First-principles data

[DFT (r2SCAN)] (111)-oriented ZrCuGa2 surface [P4/mmm]: vacuum work function = 4.05 eV
[HSEsol] paratellurite (TeO2): calculated band gap = 4.17 eV; vs experimental value: band gap = 3.58 eV (powder, 295 K, diffuse reflectance)
[DFT (r2SCAN)] (310)-oriented W2Mo3Si3 surface [Ibam]: E_surf = 2.71 J/m2
[DFT (r2SCAN)] Ba3Au2 [R-3]: magnetization M = 0.00 Bohr magnetons per atom
[hybrid DFT (HSE06)] IrSi7O16 [C2]: calculated Eg (direct) = 3.44 eV
[DFT (r2SCAN)] La2Y3Ru2 [C2/m]: density = 6.31 g/cc, formation energy with respect to competing phases = 25 meV/atom, cohesion energy = 4.97 eV per atom, N(EF) = 0.73 per eV per atom
[DFT (r2SCAN)] SmFe4Al8 [I4/mmm], (211) surface: E_surf = 1.85 J/m2
[r²SCAN+rVV10] K3TeF7 [Cm]: calculated band gap = 4.73 eV
[DFT (r2SCAN)] CaNb3O6 [Immm]: E_f = -2.88 eV per atom
[DFT (r2SCAN)] Ti2Sn3 [Cmce]: E_f = -0.30 eV per atom
[DFT (r2SCAN)] (0001)-oriented Ba6Pt2Zn surface [P-31m]: E_surf = 0.34 J/m2
[the study of adsorption in HSE06+D4 (starting from r²SCAN's structures)] (110)-oriented MoRu4Al3 surface [Im-3m]: hydrogen adsorption energy E_ads at the HSE06-D4 level = -1.07 eV, CO adsorption energy (HSE06+D4) = -2.42 eV, E_ads(H) − E_ads(CO) (HSE06+D4) = 1.35 eV
[DFT (r2SCAN)] In3AsS2 [Immm]: average volume per atom = 22.5 A^3/atom
[DFT (PBEsol)] (20-23)-oriented DyPt2In surface [P63/mmc]: E_surf = 1.42 J/m2
[hybrid DFT (HSE06)] AlZr6N4 [Cmcm]: calculated band gap = 0.00 eV
[DFT (r2SCAN)] TcCd8Zn7Si16P32 [C2]: density = 3.75 g/cc, formation energy with respect to competing phases = 49 meV/atom, cohesion energy = 3.56 eV per atom
[r²SCAN+rVV10] ZnIn2SnSb4 [I-42m]: E_f = -0.14 eV per atom
[r²SCAN+rVV10] Co2NbSe2 [Pnma]: calculated band gap = 0.00 eV
[r²SCAN+rVV10] Mg2Ti3O8 [P63mc]: magnetization M = 0.00 Bohr magnetons per atom
[r²SCAN+rVV10] (11-1)-oriented RuSb3O7 surface [C2] (remark: from the mean of two faces 1.0 eV apart; a learned potential puts a cut that couldn't be used 0.05 J/m² lower; the crystal distorts in a learned potential): electron affinity Eea calculated with a semilocal XC functional = 4.75 eV, semi-local DFT ionization potential (IP) = 4.89 eV
[HSE06+D3] GeSiSe3 [P21/c]: calculated band gap = 2.14 eV
[DFT (r2SCAN)] La2Co3 [Cmce], (010) surface (remark: on (010), O next to La, H to Co and La): dissociation barrier of adsorbed H2O (r2SCAN) = 0.10 eV, EFS(H2O dissociation, adjacent fragments, r²SCAN) = -2.62 eV, r2SCAN transition-state energy for H2O dissociation = -0.625 eV
[DFT (r2SCAN)] Mo2Si [I4/mcm], interstitial Cl: binding energy of a single interstitial Cl atom = -4.57 eV, change in cell volume induced by one extra chlorine atom = 23.0 Å³, difference in total cell magnetic moment (with minus without one interstitial Cl atom) = 0.00 Bohr magnetons
[RPBE] (010)-oriented VPd5 surface [Cmmm]: E_ads(H) from RPBE = -0.25 eV, RPBE Ead(OH) = 0.74 eV, difference in adsorption energy (H minus OH) calculated with the RPBE functional = -0.99 eV